First-principles data

rhombohedral AlInSc$_{2}$N$_{4}$ (R-3m), +1.5% biaxial strain in the (0001) plane, other dimensions held by r²SCAN+rVV10 -> calculated smallest direct gap 2.581 eV
orthorhombic Al$_{2}$GaIn$_{2}$N$_{5}$ (Imm2) by optB86b-vdW -> calculated smallest direct gap 1.166 eV
trigonal GaSnInF$_{6}$ (P3) by HSE -> calculated smallest direct gap 4.046 eV, hole mass (harmonic mean over directions) 2.314 m_e
tetragonal Al$_{2}$GaAs$_{2}$Sb (I-4m2), +0.75% uniaxial strain along [100] by GW (G0W0 from PBEsol) -> calculated smallest direct gap 1.693 eV
tetragonal SnMg$_{2}$SiN$_{4}$ (I-42m), at 8 GPa by HSE -> calculated smallest direct gap 3.510 eV
triclinic TiZrHfTeS$_{5}$ (P1) by HSE06+D3(BJ) -> calculated smallest direct gap 1.431 eV
chalcopyrite silver indium sulfide, -4.5% biaxial strain in the (001) plane by HSE -> calculated smallest direct gap 1.461 eV [experimental value: unstrained AgInS2 (chalcopyrite, I-42d): band gap = 1.9 eV (298 K, low-temperature form)]
trigonal Zn$_{2}$BeS$_{2}$Se (P3m1) by HSE -> calculated smallest direct gap 3.161 eV, hole mass (harmonic mean over directions) 0.388 m_e
trigonal GaAl$_{2}$P$_{3}$ (P3m1) by r²SCAN+D3(BJ) -> calculated smallest direct gap 2.601 eV
wolframite-type magnesium molybdate by DD-r²SCANH -> calculated smallest direct gap 4.744 eV [experimental value: MgMoO4 (C2/m): band gap = 4.97 eV (single crystal, optical absorption edge)]
orthorhombic Al$_{2}$GaNP$_{2}$ (Imm2), at 3 GPa by r²SCAN0 -> calculated smallest direct gap 2.267 eV
kesterite Ag2ZnGeS4 (I-4) by r²SCAN -> calculated smallest direct gap 1.452 eV [experimental value: Ag2ZnGeS4 (tetragonal, I-42m): band gap = 2.5 eV]